Computed values

With HSE06, we obtain for Sc<sub>2</sub>BN<sub>3</sub> (space group C2/m, No. 12) an atomic volume of 10.7 Å³/atom. Calculations on Cr<sub>3</sub>Ga (space group Fm-3m, No. 225) with HSE06 yield an atomic volume of 14.8 Å³/atom. In experiments on Cr3Ga (Pm-3n), the volume is 12.58 Å³/atom (diffraction). Calculations on H<sub>2</sub>Ba<sub>2</sub>SOI<sub>2</sub> (space group Cm, No. 8) with rev-vdW-DF2 yield an atomic volume of 26.2 Å³/atom. With PET-OMat-S (machine-learned potential), we obtain for Al<sub>4</sub>P<sub>2</sub>AsSb (space group R3m, No. 160) (at 2 GPa) an atomic volume of 23.0 Å³/atom. With non-SCC DFTB (tight binding), we obtain for coesite (SiO<sub>2</sub>) an atomic volume of 11.0 Å³/atom. In experiments on SiO2 (C2/c), the volume is 11.45 Å³/atom (diffraction). Calculations on Hf<sub>2</sub>Nb<sub>2</sub>C<sub>3</sub>N (space group Pmmm, No. 47) with PBEsol yield an atomic volume of 11.5 Å³/atom. With LDA, we obtain for CsCa<sub>2</sub>InCl<sub>6</sub> (space group R3, No. 146) an atomic volume of 28.2 Å³/atom. Calculations on In<sub>2</sub>Al<sub>2</sub>AsP<sub>3</sub> (space group P-4m2, No. 115) with PBEsol yield an atomic volume of 23.4 Å³/atom. With r2SCAN, we obtain for Rb<sub>2</sub>PdH<sub>2</sub> (space group I4/mmm, No. 139) an atomic volume of 23.7 Å³/atom. Calculations on W4S5Se3 (space group P3m1) with GFN1-xTB (tight binding) yield an atomic volume of 17.6 Å³/atom. Calculations on Cs<sub>2</sub>SeI<sub>4</sub> (space group I4/mmm, No. 139) with optB88-vdW yield an atomic volume of 51.0 Å³/atom. Calculations on TlCu3O2 (space group P2) with N12 yield an atomic volume of 16.2 Å³/atom. Calculations on Au2Ag3 (space group R-3m) with EAM (force field) yield an atomic volume of 16.8 Å³/atom. Calculations on TaNbMn<sub>2</sub> (space group P4/mmm, No. 123) with PET-OMat-S (machine-learned potential) yield an atomic volume of 14.4 Å³/atom. Calculations on RuAl7 (space group Fmmm) with r2SCAN yield an atomic volume of 15.0 Å³/atom. Calculations on NaLiGa2Te4 (space group I-4) with LDA yield an atomic volume of 30.6 Å³/atom. With r2SCAN, we obtain for CdHgTe<sub>2</sub> (space group P-4m2, No. 115) (1 + 1 superlattice) an atomic volume of 35.4 Å³/atom. With r2SCAN+D3(BJ)-ATM, we obtain for MgCdS2 (space group I-42d) an atomic volume of 23.7 Å³/atom. With LAK, we obtain for ScTiCuGa (space group P4mm, No. 99) an atomic volume of 17.0 Å³/atom. With vdW-DF-cx, we obtain for AgPtCuAl (space group Pmmm) an atomic volume of 14.5 Å³/atom. Calculations on Ba<sub>2</sub>LiO<sub>2</sub>Br (space group R-3m, No. 166) with r2SCAN+D4 yield an atomic volume of 25.6 Å³/atom. With PBEsol, we obtain for Au2GeSb (space group R-3m) an atomic volume of 20.6 Å³/atom. With PET-OMAD-S (machine-learned potential), we obtain for Rb2InBiI6 (space group R3) (at 2 GPa) (remark: doubtful) an atomic volume of 39.7 Å³/atom. Calculations on Cu<sub>2</sub>As (space group Fm-3m, No. 225) with PET-OMAD-S (machine-learned potential) yield an atomic volume of 14.8 Å³/atom. Experimentally, Cu2As (P4/nmm) has a volume of 14.21 Å³/atom (diffraction). With MACE-MPA-0+D3(BJ) (machine-learned potential), we obtain for LuGaAl<sub>2</sub>O<sub>6</sub> (space group R3m, No. 160) an atomic volume of 10.6 Å³/atom. With AM05, we obtain for Mg<sub>6</sub>HfO<sub>8</sub> (space group Fm-3m, No. 225) an atomic volume of 10.7 Å³/atom. With rVV10, we obtain for VSnS2Se2 (space group P-3m1) (+2% biaxial strain in the (0001) plane) an atomic volume of 22.8 Å³/atom. Calculations on Ca2La4CoNi3 (space group Cm) (+2% biaxial strain in the (001) plane) with HSE06 yield an atomic volume of 27.1 Å³/atom. With vdW-DF3-opt1, we obtain for Ca<sub>2</sub>HfZrO<sub>6</sub> (space group C2/m, No. 12) an atomic volume of 12.4 Å³/atom. With PET-OMat-S+D3(BJ) (machine-learned potential), we obtain for fluorite CdF2 (space group Fm-3m) an atomic volume of 13.5 Å³/atom. When it is measured, the volume is 13.03 Å³/atom (diffraction). Calculations on TaPd<sub>2</sub>Ni (space group P4/mmm, No. 123) (-2.4% biaxial strain in the (001) plane) with PBEsol yield an atomic volume of 13.8 Å³/atom. With HSE06, we obtain for Hf3SnH (space group Pm-3m) an atomic volume of 17.5 Å³/atom.